DFT results

PET-OMat-S (machine-learned potential) predicts that hexagonal tantalum lutetium sulfide (TaLuS$_2$) in P$\bar{6}$m2 (remark: without LO-TO splitting) has a highest zone-center phonon frequency of 371 cm-1.

PBEsol predicts that orthorhombic TiNbSiGe in Cmm2 (remark: without LO-TO splitting) has a highest zone-center phonon frequency of 383 cm-1.

PET-OMat-S (machine-learned potential) predicts that IrPtSi2 in P4/mmm (remark: without LO-TO splitting) has a highest zone-center phonon frequency of 353 cm-1.

PBEsol predicts that InBr in Cmcm (remark: without LO-TO splitting) has a highest zone-center phonon frequency of 98 cm-1.

PET-OMAD-S (machine-learned potential) predicts that tetragonal sodium aluminum silicide (NaAlSi) in P4/nmm (at 6 GPa) (remark: without LO-TO splitting) has a highest zone-center phonon frequency of 431 cm-1.

PET-OMAD-S (machine-learned potential) predicts that tetragonal ordered Hg$_{0.5}$Zn$_{0.5}$Te in P$\bar{4}$m2 (remark: without LO-TO splitting) has a highest zone-center phonon frequency of 173 cm-1.

MACE-MPA-0 (machine-learned potential) predicts that tetragonal ordered Hf$_{0.5}$Ti$_{0.5}$C in P4/nmm (remark: without LO-TO splitting) has a highest zone-center phonon frequency of 648 cm-1.

PBEsol gives cubic lithium silver germanide (Li$_2$AgGe) in F$\bar{4}$3m (remark: without LO-TO splitting) a highest zone-center phonon frequency of 377 cm-1.

r2SCAN gives rhombohedral SiTaC$_2$ in R$\bar{3}$m (remark: without LO-TO splitting) a highest zone-center phonon frequency of 751 cm-1.

PBEsol gives defect chalcopyrite HgIn$_2$Te$_4$ (remark: without LO-TO splitting) a highest zone-center phonon frequency of 173 cm-1.

PET-OMAD-S (machine-learned potential) predicts that cubic ordered InP$_{0.75}$Sb$_{0.25}$ in P$\bar{4}$3m (remark: without LO-TO splitting) has a highest zone-center phonon frequency of 297 cm-1.

PBEsol gives tetragonal ordered Sc$_{0.5}$In$_{0.5}$N in P4/mmm (at 3 GPa) (remark: without LO-TO splitting) a highest zone-center phonon frequency of 520 cm-1.

PBE predicts that rock-salt CaSe in Fm-3m (at 2 GPa) (remark: without LO-TO splitting) has a highest zone-center phonon frequency of 187 cm-1. Experiment gives CaSe (Fm-3m) at ambient pressure a highest zone-centre phonon of 168 cm⁻¹ (single crystal, infrared reflection).

PBE gives ε-HfH2 in I4/mmm (remark: without LO-TO splitting) a highest zone-center phonon frequency of 1372 cm-1.

PBEsol gives rock-salt ZrC (remark: without LO-TO splitting) a highest zone-center phonon frequency of 442 cm-1. In the lab, ZrC (Fm-3m) shows a zone-centre TO phonon of 13 THz (zone-centre optical mode, TO and LO not distinguished).

PET-OMAD-S (machine-learned potential) gives cubic scandium rhodium boride (ScRh$_3$B) in Pm$\bar{3}$m (remark: without LO-TO splitting) a highest zone-center phonon frequency of 588 cm-1.

r2SCAN predicts that cubic LaH$_2$ (+0.5% biaxial strain in the (001) plane) (remark: without LO-TO splitting) has a highest zone-center phonon frequency of 958 cm-1.

PET-OMAD-S (machine-learned potential) gives wurtzite CdTe (remark: without LO-TO splitting) a highest zone-center phonon frequency of 144 cm-1. Measurements on CdTe (F-43m) find a highest zone-centre phonon of 141 cm⁻¹ (Raman scattering).

PET-MAD-S 1.6 (machine-learned potential) predicts that trigonal intermetallic InAuPdSn in P3m1 (remark: without LO-TO splitting) has a highest zone-center phonon frequency of 184 cm-1.

PBEsol predicts that calcium fluorosilicate (CaSiF6) in Fm-3m, #225 (remark: without LO-TO splitting) has a highest zone-center phonon frequency of 710 cm-1.

PBEsol predicts that rhombohedral MgB$_2$SnO$_6$ in R$\bar{3}$ (remark: without LO-TO splitting) has a highest zone-center phonon frequency of 1229 cm-1.

PET-OMAD-S (machine-learned potential) gives rhombohedral cesium yttrium telluride (CsYTe$_2$) in R$\bar{3}$m (remark: without LO-TO splitting) a highest zone-center phonon frequency of 176 cm-1.

PBEsol gives cubic ZnS (-1% biaxial strain in the (001) plane) (remark: without LO-TO splitting) a highest zone-center phonon frequency of 286 cm-1. In the lab, unstrained ZnS (F-43m) shows a highest zone-centre phonon of 277 cm⁻¹ (Raman scattering at room temperature).

PBEsol gives 2H-ZnSe (remark: without LO-TO splitting) a highest zone-center phonon frequency of 214 cm-1. As measured, ZnSe (zinc blende, F-43m) has a highest zone-centre phonon of 205 cm⁻¹ (powder, 300 K, Raman scattering).

PBEsol gives aluminum nitride (AlN) (at 10 GPa) (remark: without LO-TO splitting) a highest zone-center phonon frequency of 753 cm-1. In the lab, AlN (F-43m) shows a highest zone-centre phonon of 646 cm⁻¹ (film, infrared spectroscopic ellipsometry).

SevenNet-l3i5 (machine-learned potential) predicts that hexagonal Mo$_2$CAl in P$\bar{6}$m2 (remark: without LO-TO splitting) has a highest zone-center phonon frequency of 537 cm-1.

MEAM (force field) predicts that γ-TiAl in P4/mmm (+1.5% biaxial strain in the (001) plane) (remark: without LO-TO splitting) has a highest zone-center phonon frequency of 380 cm-1.

PBEsol gives hexagonal Na$_3$P (-1% biaxial strain in the (0001) plane) (remark: without LO-TO splitting) a highest zone-center phonon frequency of 247 cm-1.

PBEsol gives half-Heusler ScNiSb in F$\bar{4}$3m (at 7.5 GPa) (remark: without LO-TO splitting) a highest zone-center phonon frequency of 274 cm-1.

PBEsol gives A15 V$_3$Sn (remark: without LO-TO splitting) a highest zone-center phonon frequency of 264 cm-1.

LDA gives half-Heusler HfPtGe (remark: without LO-TO splitting) a highest zone-center phonon frequency of 186 cm-1.

MACE-MPA-0 (machine-learned potential) gives tetragonal HfZrBSi in P4/mmm (remark: without LO-TO splitting) a highest zone-center phonon frequency of 406 cm-1.